Calculated properties

Task: estimate the r²SCAN result for the intermetallic TiNiAl2(100) surface (space group I4/mmm) (film thickness 6.5 Å) (remark: doubtful).
Answer: work function φ 4.3 eV

Task: estimate the r²SCAN result for a (110) slab of palladium nickel silicide (PdNiSi2) (space group Pmm2) (film thickness 9.1 Å).
Answer: work function φ 4.8 eV

Q: What does LDA give for a (11-20) slab of titanium nickel silicide (TiNiSi4) (space group R-3m) (film thickness 5.5 Å)?
A: The work function φ is 4.8 eV.

Q: What does rev-vdW-DF2 give for a sheet of C (carbon) (space group R-3m) (layer count 2) (remark: doubtful)?
A: The work function φ is 4.4 eV.
As measured, C (P63/mmc) has a work function of 4.8 eV (film, 7 layers, Kelvin probe force microscopy in ultra-high vacuum).